DFT-r2SCAN gives the (100) face of La₂₇MnIr₁₇ [P1, no. 1] a surface energy of 0.8 J/m². G0W0 with spin-orbit coupling predicts that alpha-stannous sulfide has a computed band gap of 1.4 eV. In experiments on it, the band gap is 1.06 eV (single crystal, XPS and inverse photoemission).